Simulation summary

formula; symmetry; case; lab value; method; remark; calculated smallest direct gap [eV]
wurtzite SnC; P6₃mc; -; -; GW (G0W0 from PBE); -; 1.339
Pb3HgSeTe3; R3m; -; -; PBE; -; 0.630
beta-SnS; Cmcm; +1.6% uniaxial strain along [001], other dimensions held; unstrained SnS (alpha-SnS, orthorhombic Pnma): smallest direct gap = 1.39 eV (single crystal, 27 K, spectroscopic ellipsometry); rev-vdW-DF2; doubtful; 1.011
B1 NaBr; -; -; band gap = 7.4 eV; r2SCAN; -; 5.019